Simulation summary

Compound & Symmetry & System & lab value & Functional & Remark & Computed Eg (direct) [eV] \\
\hline
InGaAs2O8 & P-1 & on the lattice of InGaSb2O8 & - & HSE06 & - & 1.448 \\
half-Heusler PbPtHf & - & - & - & r²SCAN & doubtful: two programs disagree under PBEsol & 1.052 \\
monoclinic YInSc2N4 & P2/m & - & - & HSE06 & - & 1.877 \\
tetragonal sodium selenate & I-42m & in the Na2TeO4 lattice & - & AM05 & - & 4.075 \\
ZnO & I4/m & - & ZnO (P63mc): band gap 3.37 eV (300 K) & rVV10 & - & 0.909 \\
wurtzite GaP & P63mc & +3% biaxial strain in the (11-20) plane, other dimensions held & GaP (P63mc): band gap 2.19 eV (nanostructure, film, 10 K, photoluminescence excitation) & HSE06 & - & 2.055 \\
tetragonal Al2GaN3 & I-4m2 & uniaxial strain ∥ [100]: +0.8% & Al2GaN3 (alloy, P63mc): band gap 4.87 eV (film, optical transmittance and reflectance) & B3LYP & - & 5.044 \\
scheelite-type strontium molybdate & - & (100) biaxial strain, ε = +3% & - & r²SCAN+rVV10 & - & 4.109 \\
rhombohedral ScIn3O6 & R-3 & - & - & GW (G0W0 from HSE06) & - & 4.149 \\
tetragonal AlK2H5 & P4/mmm & - & - & LDA & - & 2.364 \\
trigonal ZnCdTe2 & P3m1 & - & - & evGW0@PBEsol & - & 1.549 \\
orthorhombic CdSr2Sb2 & Cmc21 & uniaxial strain ∥ [001]: +1% & - & PBEsol & - & 0.677 \\